First-principles data

| compound | symmetry | case | observed | method | remark | result |
|---|---|---|---|---|---|---|
| Cr2TaNbO8 | Imm2 | - | - | r²SCAN | - | highest spin magnetic moment among all atomic sites 2.825 Bohr magnetons |
| Si5GeN8 | I-4 | - | - | LDA | doubtful | hole effective mass (harmonic mean over directions) 1.377 mₑ |
| Cu | - | (0001)-cut slab, ~13 Å thick, outermost Cu replaced by Ir | - | PBE | - | density of states within about 0.2 eV of the Fermi energy 0.759 states/eV per atom |
| Ti3MoN2 | Imm2 | - | - | LDA | - | volume per atom 11.9 Å3/atom |
| Nb3W3C5 | Cm | - | - | PBEsol | - | density of states within about 0.4 eV of the Fermi energy 0.403 states/eV per atom |
| NbMoSe4 | Pmma | sheet, 3 layers | - | r2SCAN+D3(BJ)-ATM | - | cleavage energy 0.36 J/m2 |
| SrLaCuO4 | I4mm | - | - | SevenNet-l3i5 (machine-learned potential) | - | volume per atom 13.4 Å3/atom |
| ferroelectric NaNO2(100) surface | - | 3.5-Å-thick slab | - | HSE06@PBE | - | IP 7.06 eV |
| Cu4SbAs | P4mm | neutral Cu vacancy (next to 2 As, 8 Cu and 2 Sb), 24-atom cell, from the pure elements | - | PBE | doubtful: it includes the strain energy of another functional's geometry | formation enthalpy -0.23 eV |
| B2 CoAl | - | - | a = 2.854 Å (β) | PBE | - | a-axis lattice constant 2.852 Å |
| Ti2HfCN2 | P-3m1 | V_Ti (q = 0), 24-atom host supercell, chemical potentials taken from the elemental phases | - | PBE | doubtful: it includes the strain energy of another functional's geometry | formation enthalpy 4.72 eV |
| VMo2ReS8 | - | nanosheet | - | PBE | - | conduction band minimum below the vacuum level 4.38 eV |
| 3R-WS2 | R3m | sheet, 2 layers | WS2 (R3m): ionisation energy = 5.74 eV (film, 1 layer) | LDA | doubtful | IP 5.33 eV |
| MoWSi4 | Cmmm | - | - | PBEsol | - | a-axis lattice constant 4.525 Å; length of lattice vector b 7.828 Å; c 4.527 Å; theoretical density 8.120 g/cc; nearest-neighbor distance averaged over all atoms 2.594 Å; closest atom–atom distance 2.585 Å |
| RuNi | C2/m | - | - | LDA | - | a-axis lattice constant 8.488 Å; length of lattice vector b 2.574 Å; c 4.350 Å; theoretical density 11.36 g/cc; nearest-neighbor distance averaged over all atoms 2.501 Å; lattice parameter β (conventional cell) 100.5 deg |
| Pd4GeSi3 | R3 | As_Ge, substitution level 1/4 | - | PET-OMAD-S (machine-learned potential) | - | substitution energy 0.46 eV |